Simulation summary

According to HSE06, Hg7O3Cl2 (space group Pbcm) (-2% biaxial strain in the (001) plane) has a min. optical phonon freq. at Γ (imag. as negative) of -28.25 cm^-1.
At the r²SCAN+rVV10 level, Bi$_{4}$InSe$_{7}$ (space group P$\bar{3}$m1) (-2% biaxial strain in the (0001) plane) shows a V/N of 28 Å³ per atom.
According to WC, SrPdP6 (space group C2/m) (remark: doubtful: the gap is so narrow that the bands may be inverted) has a hole conductivity effective mass (directional harmonic mean) of 0.365 mₑ.
At the r²SCAN level, Sn$_{2}$CoNiSr (space group P4/nmm) (+1% biaxial strain in the (001) plane) shows a V/N of 21 Å³ per atom.
At the r²SCAN+D3(BJ) level, C$_{16}$H$_{12}$N$_{2}$O$_{8}$PtS$_{4}$ (space group P$\bar{1}$) (at 4 GPa) (remark: without LO-TO splitting) shows a maximum zone-center phonon frequency (no LO-TO splitting) of 3272 cm^-1.
According to rev-vdW-DF2, I (iodine) (space group I4/mmm) (at 6 GPa) has a V/N of 31 Å³ per atom. Measurements on I (Cmce) at ambient pressure find a volume of 42.63 Å³/atom (diffraction).
According to PBEsol, Ag$_{3}$Sr (space group R$\bar{3}$m) has a ΔH$_{f}$ of -0.2 eV/atom.
At the SCAN level, CoTeBr (space group P2$_{1}$/m) (remark: doubtful) shows a m$_{e}$* of 0.67 mₑ.
According to PBEsol, AuMgSb (space group P6$_{3}$/mmc) has an electronic density of states near the Fermi level (within about 0.2 eV) of 0.321 states/eV per atom.
At the PBEsol level, Ru2CuAl4 (space group I4/mmm) shows a V/N of 14 Å³ per atom.
According to r²SCAN, monoclinic MoPO5 (space group No. 15) (under 2 GPa pressure) has a magnetic moment per atom of 0.1 μ_B/atom.
According to SevenNet-l3i5+D3(BJ) (machine-learned potential), TaTlO$_{4}$ (space group P2/c) (remark: without LO-TO splitting) has a maximum zone-center phonon frequency (no LO-TO splitting) of 782 cm^-1.